DFT results

| Crystal | Space group | Case | measured | Theory | Computed band gap [eV] |
|---|---|---|---|---|---|
| TaAg4 | C2/m | - | - | BLYP | 0.00 |
| tetragonal Ag₂Al₃ | I4/mmm | - | - | PBEsol | 0.00 |
| monoclinic NbMn₂Te₆ | C2/m | - | - | HSE06 | 0.00 |
| triclinic C₂₆H₈I₂F₁₄N₂O₄ | P1̄ | - | - | evGW0@r²SCAN | 3.75 |
| rhombohedral InGa₅B₂P₈ | R3m | uniaxial strain ε = -0.8% along [0001] | - | HSE06 | 0.80 |
| tetragonal Ag₆InSb | I4/mmm | - | - | PBEsol | 0.00 |
| orthorhombic TaCoIrNi | Pmmm | - | - | HSE06 | 0.00 |
| monoclinic Ti₃MoCo₂Si₂Ge | Pm | - | - | HSE06 | 0.00 |
| monoclinic SrV₂MoO₈ | C2/m | -0.75% equibiaxial strain in (010) | - | PBEsol | 0.00 |
| Hf2SiPTe2 | P-4m2 | - | - | HSEsol | 0.00 |
| cubic Ba₃SiO | Pm3̄m | - | Ba3SiO (orthorhombic inverse perovskite, Pnma): band gap = 0.62 eV (ceramic, 300 K, diffuse reflectance) | HSE06 | 0.00 |
| cubic Cr₃Ge | Pm3̄n | -4.5% equibiaxial strain in (111) | unstrained Cr3Ge (A15, Pm-3n): band gap = 0 eV (a metal, no gap) | PBEsol | 0.00 |